[DFT-LDA] GeSb2O6 (P-31m): mean electron effective mass = 0.48 m_e
[LAK] rutile-type tungsten dioxide: formation energy = -2.1 eV/atom; vs experimental value: WO2 (P21/c): formation enthalpy -589.5 kJ/mol (298.15 K)
[RPBE] Mg2TiGeO6 (R3), same cell size and shape as Mg2SnGeO6 (remark: doubtful): mean electron effective mass = 2.25 m_e
[DFT-LDA] In2GaAlSb4 (Pm), (100) plane strained biaxially by +1.6%: calculated band gap = 0.0 eV
[GGA-PBEsol] HgFeAl4Se8 (F-43m), +1.5% biaxial strain in the (001) plane: volume = 22 Å³/atom
[HSE06@PBE] β-SnS (Cmcm): calculated smallest direct gap = 1.011 eV; vs experimental value: SnS (orthorhombic, Pnma): smallest direct gap 1.3 eV (bulk)
[r2SCAN meta-GGA] YSc4InN6 (Cm), (100) plane strained biaxially by -1%: energy relative to the unstrained cell = 3.255 meV/atom, mean in-plane stress, positive in tension = -4.086 GPa
[r2SCAN meta-GGA] Ti2CN (P4/mmm), -1% uniaxial strain along [100]: density of states at the Fermi level = 0.301 states/eV per atom, mean Fermi velocity = 6.307 10⁵ m/s, energy relative to the unstrained cell = 1.562 meV/atom, uniaxial stress, positive in tension = -5.176 GPa
[PBE+D3(BJ)] Se (P3121), +3% biaxial strain in the (0001) plane (remark: without LO-TO splitting): highest zone-center phonon frequency = 209 cm-1; vs experimental value: unstrained Se (P3221): highest zone-centre phonon 237 cm⁻¹ (Raman-active A1 mode)
[GGA-PBE] Mg2Cd3SeTe4 (Cm), +3% uniaxial strain along [010]: lattice constant a = 23.82 Å, lattice constant b = 4.728 Å, lattice constant c = 6.310 Å, density = 4.726 g/cm³, mean distance to the nearest neighbour = 2.770 Å, shortest distance from Cd to its first shell of neighbours = 2.713 Å
[r²SCAN+rVV10] SrCd2Ge2 (I4/mmm), on the lattice of SrZn2Ge2: density of states within about 0.2 eV of the Fermi level = 0.244 states/eV per atom
[GGA-PBE] Y3VCo8 (R3m): largest spin moment on one atom = 1.330 μB
[r2SCAN meta-GGA] Al8AsPSb6 (Amm2), strained +5.4% in shear between [001] and [100]: hole mass (harmonic mean over directions) = 0.223 m_e, energy relative to the unstrained cell = 11.22 meV/atom, shear stress = 2.430 GPa
[SCAN] Sr3Mn2O8 (R-3m): largest spin moment on one atom = 1.610 μB
[r²SCAN+rVV10] TaMoS2Se2 (P3m1): calculated band gap = 0.0 eV
[HSE06@PBE] Al2PSb (P3m1), ε_[11-20] = -1%, uniaxial: calculated band gap = 0.9 eV